Simulation summary

1. LaYAl2O6 in R32, -2.4% biaxial strain in the (0001) plane: DFT (PBE) V/N 10.4 Å³/atom
2. cubic CsO4Cl in F-43m, -0.5% uniaxial strain along [110]: PBE+D3(BJ) (remark: doubtful) reciprocal of the direction-averaged inverse hole effective mass 4.195 m_e
3. corundum-type gallium oxide, at 6 GPa: GFN1-xTB (tight binding) V/N 10.0 Å³/atom [measured: Ga2O3 (C2/m) at ambient pressure: volume 10.44 Å³/atom (273 K, diffraction)]
4. monoclinic Al4PAsSb2 in Cm, No. 8, +1% biaxial strain in the (100) plane: MACE-MPA-0+D3(BJ) (machine-learned potential) (remark: without LO-TO splitting) highest-frequency Γ mode without LO–TO splitting 408 cm⁻¹
5. orthorhombic VTiZr2C4 in Pmmm, No. 47: DFT (PBE) lattice parameter a 3.193 Å, cell parameter along the b axis 4.479 Å, unit cell dimension c 6.393 Å, ρ 5.981 g/cm^3, mean nearest-neighbour distance 2.235 Å, shortest C–X distance (X in the first shell) 2.228 Å
6. rhombohedral ordered Si0.5Sn0.5 in R-3m, No. 166: DFT-LDA (remark: doubtful: the gap is so narrow that the bands may be crossed or inverted) theoretical smallest direct gap 0.234 eV
7. cubic AlBe in Pm-3m, No. 221: revPBE near-Fermi-level density of states (DOS, window half-width ≈ 0.2 eV) 0.335 states/eV per atom, Fermi velocity averaged over the Fermi surface 13.86 10⁵ m/s, energy difference ΔE with respect to the P-6m2 phase -35.45 meV/atom
8. tetragonal PdIrGe in P4/nmm, No. 129: r2SCAN meta-GGA V/N 15.8 Å³/atom
9. HfZrO4 in I41/a: DFT (PBEsol) V/N 11.0 Å³/atom
10. CsCl-type SiRu, +0.8% biaxial strain in the (001) plane: AM05+SOC V/N 12.4 Å³/atom
11. monoclinic Pb4SeSTe2 in P2/m, No. 10: MACE-MPA-0 (machine-learned potential) formation energy per atom -0.48 eV atom⁻¹
12. Cu (copper): DFT (PBEsol) V/N 11.3 Å³/atom [measured: volume 11.83 Å³/atom (diffraction)]